Formula & Space group & Theory & Polycrystalline shear modulus G [GPa] & E (polycrystalline average) [GPa] & Polycrystalline Poisson's ratio ν & Elastic tensor component C11 [GPa] & Elastic tensor component C12 [GPa] & Elastic tensor component C13 [GPa] & experimental value \\
\hline
rock-salt CZr & #225 & revPBE+D3 & 175 & 421 & 0.202 & 512 & 97.3 & 97.3 & shear modulus = 164.5 GPa, Young's modulus = 400 GPa (B1), Poisson's ratio = 0.196 (cubic, 293 K, polycrystal average from single-crystal data), C11 = 472 GPa (cubic, single crystal, 298 K), C12 = 100 GPa (roughly, at room temperature, from phonon dispersion curves) \\
gamma-BrCu & #216 & r2SCANh & 11.4 & 31.6 & 0.390 & 56.1 & 43.6 & 43.6 & C11 = 43.5 GPa, C12 = 34.9 GPa \\
rutile GeO₂ & - & PBEsol & 132 & 332 & 0.259 & 291 & 172 & 167 & shear modulus = 150.9 GPa (rutile, 293 K, Hill average of single-crystal elastic constants, ultrasonic pulse), Young's modulus = 378 GPa (tetragonal), Poisson's ratio = 0.256 (rutile, 293 K, Hill average of single-crystal elastic constants, ultrasonic pulse), C11 = 337.2 GPa (single crystal, ultrasonics), C12 = 188.2 GPa (rutile structure, 298 K), C13 = 187.4 GPa (single crystal, ultrasonics) \\
rock-salt EuS & #225 & r2SCAN+rVV10 & 42.7 & 103 & 0.201 & 152 & 9.7 & 9.7 & C11 = 131 GPa (cubic, 77 K), C12 = 11 GPa (ultrasonic velocity) \\
Al₂O₄Zn spinel & #227 & LAK & 111 & 283 & 0.276 & 305 & 163 & 163 & shear modulus = 95.1 GPa (gahnite, Voigt-Reuss-Hill average, Brillouin scattering), Young's modulus = 230 GPa (ceramic), C11 = 295 GPa (spinel, single crystal, 298 K, Brillouin scattering), C12 = 163 GPa (spinel, single crystal, 298 K, Brillouin scattering) \\
karrooite (MgTi2O5) & Cmcm & PBE+D3 & 72.6 & 190 & 0.311 & 315 & 153 & 106 & Young's modulus = 250 GPa (298 K) \\
alpha-Ti & - & vdW-DF-cx & 47.6 & 126 & 0.324 & 185 & 86.7 & 82.4 & shear modulus = 45.6 GPa (α (hcp), 293 K), Young's modulus = 115.7 GPa (293 K), Poisson's ratio = 0.345 (polycrystal), C11 = 162.4 GPa (α, hexagonal close-packed, single crystal, 298 K, adiabatic), C12 = 92 GPa (α, hexagonal close-packed, single crystal, 298 K, adiabatic), C13 = 69 GPa (hcp, single crystal, 298 K) \\
permingeatite (Cu₃SbSe₄) & - & LDA & 23.2 & 63.3 & 0.362 & 97.5 & 67.3 & 66.6 & shear modulus = 19 GPa (298 K), Young's modulus = 53 GPa (298 K), Poisson's ratio = 0.3 (polycrystal, 96.6% dense, 295 K, from measured sound velocities) \\
orthorhombic BrCuSe₃ & #53 & rev-vdW-DF2 & 12.7 & 32.2 & 0.265 & 73.7 & 11.8 & 22.6 & - \\
rutile SnO2 & P42/mnm & vdW-DF-cx & 86.9 & 226 & 0.301 & 227 & 163 & 141 & shear modulus = 101.8 GPa (cassiterite (rutile structure), 298 K, isotropic average), Young's modulus = 236 GPa (298 K), Poisson's ratio = 0.29 (single crystal, Voigt-Reuss-Hill average of ultrasonic elastic constants), C11 = 261.7 GPa (single crystal), C12 = 177.2 GPa (single crystal), C13 = 155.5 GPa (cassiterite (rutile structure), 298 K) \\
antifluorite Be₂C & - & rev-vdW-DF2 & 234 & 508 & 0.0854 & 577 & 17.8 & 17.8 & Young's modulus = 313.81 GPa (293 K), Poisson's ratio = 0.1 \\
rock-salt BrRb & - & r2SCAN+D4 & 7.24 & 18.7 & 0.288 & 36.4 & 3.7 & 3.7 & shear modulus = 6.46 GPa (rock salt, single crystal, 300 K, Hill average of measured single-crystal constants, ultrasonic pulse), Young's modulus = 16.71 GPa (NaCl structure, polycrystal, 298 K, Voigt-Reuss-Hill average of single-crystal constants, from single-crystal elastic constants), Poisson's ratio = 0.296 (298 K, adiabatic, Hill average of single-crystal elastic constants, ultrasonic), C11 = 31.52 GPa (cubic, single crystal, 300 K), C12 = 4.8 GPa (NaCl type, single crystal, 298 K) \\